DFT results

optB88-vdW run on ordered Mg0.5Hg0.5Se (C2/c, no. 15) (remark: doubtful: it includes the strain energy of another functional's geometry) finished: ΔH_f = -0.69 eV atom⁻¹
MACE-MPA-0 (machine-learned potential) run on Hf3V2C2N3 (R3m) finished: bulk modulus = 265 GPa
PET-OMat-S (machine-learned potential) run on Mn4Co2SnSi (P-4m2) (remark: without LO-TO splitting) finished: highest Γ-point phonon frequency = 327 cm-1
BEEF-vdW run on NdTe3 (Cmcm) finished: magnetic moment per atom = 0.77 μB/atom
HSEsol run on Ca5B3O9F (Cm, no. 8), +4.5% shear strain between [100] and [010] finished: calculated E_g = 5.86 eV
LAK run on Ta (Fm-3m, no. 225) finished: mean density of states in a window of roughly ±0.2 eV centred on E_F = 1.020 states/eV per atom, Fermi velocity averaged over the Fermi surface = 5.928 10⁵ m/s
MACE-MPA-0 (machine-learned potential) run on PdSn4 (Ccce, no. 68) finished: average volume per atom = 24.6 Å3/atom [expt.: volume 23.55 Å³/atom (diffraction)]
PBEsol run on CaPbP2O8 (C2/c, no. 15) finished: ⟨d_NN⟩ (Pb site, 6-fold coordination) = 2.176 Å
r2SCAN+D3(BJ) run on C2H9N11O8 (C2/c, no. 15), at 1 GPa finished: calculated E_g = 3.22 eV
PBEsol+DMFT run on Lu2NiIrAl4 (Amm2, no. 38) finished: calculated E_g = 0.00 eV
PET-OMat-S (machine-learned potential) run on VFeNi2 (P4/mmm, no. 123), +1% biaxial strain in the (001) plane finished: elastic strain energy = 1.860 meV atom⁻¹, average in-plane normal stress (+ tensile, − compressive) = 2.614 GPa
LDA run on Cs2SnH5F (I4mm, no. 107) finished: orientationally averaged effective hole mass (harmonic average) = 1.031 mₑ
rVV10 run on GeHF3 (P63, no. 173), at 8 GPa finished: average volume per atom = 10.4 Å3/atom
PET-OMAD-S (machine-learned potential) run on SrTiSb2 (R-3m, no. 166) finished: ΔH_f = -0.68 eV atom⁻¹
MS-PBEl run on MgCu5S5Se (P3m1), -1.5% biaxial strain in the (0001) plane finished: calculated E_g = 0.00 eV
rSCAN run on Al2SSe2 (I41md, no. 109), -2.4% uniaxial strain along [110] finished: orientationally averaged effective hole mass (harmonic average) = 0.669 mₑ
HSE06+D3 run on alpha-N (Pa-3, no. 205), at 2 GPa finished: mean nearest-neighbour distance = 1.101 Å, shortest center-to-vertex distance in the N coordination polyhedron = 1.101 Å, longest N–X distance (X = first-shell neighbor) = 1.101 Å
HSE06 run on Rh5Co (P-3m1, no. 164), +1% biaxial strain in the (0001) plane finished: calculated E_g = 0.00 eV
vdW-DF-C09 run on TiNi2 (Fd-3m, no. 227), on the lattice of TiMo2 finished: calculated E_g = 0.00 eV
r2SCAN+D3(BJ) run on Bi6S2Te7 (C2/m, no. 12) finished: shortest center-to-vertex distance in the Bi coordination polyhedron = 2.726 Å, longest Bi–X distance (X = first-shell neighbor) = 3.273 Å
rigid-ion Morse (force field) run on rutile SnO2, +3% biaxial strain in the (100) plane finished: average volume per atom = 12.3 Å3/atom [expt.: unstrained SnO2 (P42/mnm): volume 11.97 Å³/atom (diffraction)]
r2SCAN run on AlNi2Cu5 (C2/m), at 15 GPa finished: average volume per atom = 10.6 Å3/atom
r2SCAN run on CuAg3Zn2Si2S8 (P1, no. 1), +1% uniaxial strain along [010] finished: average volume per atom = 20.1 Å3/atom
PBEsol run on Gd2S3-type Sc2O3 (Pnma) finished: calculated E_g = 2.30 eV [expt.: Sc2O3 (Ia-3): band gap 6.3 eV]
PBEsol run on Ca3SrNb2O9 (P-3m1, no. 164) finished: conduction-band effective mass = 0.73 mₑ
r2SCAN run on CdZrSi2O7 (C2, no. 5) finished: average volume per atom = 12.4 Å3/atom
r2SCAN run on Sr2Ta2O7 (Cmc21, no. 36), -0.75% uniaxial strain along [010] finished: conduction-band effective mass = 0.76 mₑ
HSE06 run on Ti2NbMoSi4 (Pmmm, no. 47) (remark: doubtful: it includes the strain energy of another functional's geometry) finished: ΔH_f = -0.45 eV atom⁻¹
PBEsol run on GdOH (R-3m, no. 166) finished: lowest optical phonon frequency at Γ (imaginary shown as negative) = 97.30 cm-1
WC run on MgHg3Se2Te2 (Cmm2) finished: ΔH_f = -0.40 eV atom⁻¹
HSE06 run on Al6C3N2 (R-3m, no. 166) finished: calculated E_g = 0.44 eV
LDA run on RbKOsO2F4 (Cm), at 16 GPa finished: calculated direct gap E_g,dir = 1.162 eV